[PBEsol] trigonal HfTiBS in P3̄m1, trigonal: lowest optical phonon at the zone centre (negative if imaginary) = 113.9 cm⁻¹, resistivity from phonons at 300 K (in the basal plane) = 21.86 μΩ cm, resistivity from phonons at 300 K (along c) = 85.33 μΩ cm, electron-phonon coupling constant λ = 0.404, electrons' mean free path at 300 K = 4.849 nm
[rev-vdW-DF2] hexagonal Ta₂NbB₆ in P6/mmm, hexagonal (remark: doubtful: it includes the strain energy of another functional's geometry): formation energy = -0.70 eV per atom
[PBEsol+SOC] tetragonal HfZn₂Sb in I4̄m2, tetragonal: density of states within about 0.2 eV of the Fermi level = 0.335 states/eV per atom, mean Fermi velocity = 5.738 10⁵ m/s
[PBEsol0] monoclinic Bi₃SbS₃Te₃ in Pm, monoclinic: calculated band gap = 1.35 eV
[MGGAC] V2CN in P-6m2: density of states within about 0.2 eV of the Fermi level = 0.545 states/eV per atom, mean Fermi velocity = 4.208 10⁵ m/s
[r2SCAN] rhombohedral WCu₅ in R32, rhombohedral: density of states within about 0.2 eV of the Fermi level = 0.500 states/eV per atom, spin polarisation near the Fermi level = 29.95 %, largest spin moment on one atom = 0.698 μB
[PBEsol] NiPtBr6 in R-3 (remark: not the ground state; without LO-TO splitting): highest zone-center phonon frequency = 216 cm⁻¹
[PBEsol] trigonal Ga₆NP₂As₃ in P3m1, trigonal: elastic constant C44 = 40.43 GPa, Poisson's ratio (Hill average) = 0.285, Vickers hardness (empirical estimate) = 6.134 GPa, longitudinal speed of sound in a polycrystal = 5.191 km/s, transverse speed of sound in a polycrystal = 2.847 km/s, elastic Debye temperature = 349.0 K
[r2SCAN] rhombohedral K₂TlAsF₆ in R3, rhombohedral: mean electron effective mass = 0.89 electron masses
[BEEF-vdW] orthorhombic La₂ZrScGe₂ in Immm, orthorhombic: density of states within about 0.2 eV of the Fermi level = 1.434 states/eV per atom
[r²SCAN+D3(BJ)] β-InSe, +1% [112̄0] uniaxial strain (remark: without LO-TO splitting): highest zone-center phonon frequency = 227 cm⁻¹ [expt.: unstrained InSe (P63/mmc): highest zone-centre phonon 227 cm⁻¹ (micro-Raman at room temperature)]
[HSE06+D3] O1-NiO₂ in P3̄m1, trigonal: lattice constant a = 2.761 Å, density = 4.977 g/cm³, mean distance to the nearest neighbour = 1.846 Å, shortest distance from O to its first shell of neighbours = 1.846 Å, longest distance from O to its first shell of neighbours = 1.846 Å
[SevenNet-0 (machine-learned potential)] AlIn3O4F4 in P3m1: shear modulus (Hill average) = 34.06 GPa, Young's modulus (Hill average) = 92.41 GPa, highest zone-centre vibration of the computed cell = 657.6 cm⁻¹, Poisson's ratio (Hill average) = 0.357, longitudinal speed of sound in a polycrystal = 5.675 km/s, transverse speed of sound in a polycrystal = 2.678 km/s
[r2SCAN] orthorhombic K₂O in Pnma, orthorhombic: volume = 19.8 Å³ per atom [expt.: K2O (Fm-3m): volume 22.22 Å³/atom (diffraction)]
[mBEEF] monoclinic Ca₂NbN₃ in C2/c, monoclinic: calculated band gap = 1.58 eV
[N12] monoclinic Sr₂Zn₂In₂Cd₃Ga in C2, monoclinic: formation energy = -0.20 eV per atom
[PBEsol] CrB-type HfAl: density = 9.225 g/cm³, mean distance to the nearest neighbour = 2.737 Å, lattice constant a = 3.211 Å, lattice constant b = 10.79 Å, lattice constant c = 4.270 Å, mean distance from the Al site to its 9 nearest neighbours = 2.835 Å [expt.: density 9.042 g/cm³ (X-ray), a = 3.253, b = 10.822, c = 4.28 Å (on the paper's own axes)]
[r2SCAN] monoclinic ordered MgSiP₁.₅Sb₀.₅ in C2, monoclinic: mean electron effective mass = 0.32 electron masses
[rev-vdW-DF2] TiGeO4 in I-4m2, +2.4% biaxial strain in the (001) plane, other dimensions held: calculated smallest direct gap = 2.447 eV
[PBEsol] vacancy-ordered double perovskite Cs₂HfCl₆: lowest optical phonon at the zone centre (negative if imaginary) = 46.76 cm⁻¹
[PBEsol] trigonal Ga₅AlP₄As₂ in P3m1, trigonal, -1% [112̄0] uniaxial strain (remark: without LO-TO splitting): highest zone-center phonon frequency = 456 cm⁻¹
[r²SCAN-L] tetragonal ordered Ti₃RuZn₁.₅Cd₀.₅ in I4mm, tetragonal: density of states within about 0.4 eV of the Fermi level = 0.680 states/eV per atom
[PET-OMAD-S (machine-learned potential)] tetragonal MgAg₂GeSe₄ in I4̄2m, tetragonal (remark: without LO-TO splitting): highest zone-center phonon frequency = 276 cm⁻¹
[HSE06] tetragonal ScHfCu₂ in I4/mmm, tetragonal: density of states within about 0.2 eV of the Fermi level = 0.603 states/eV per atom, mean Fermi velocity = 4.663 10⁵ m/s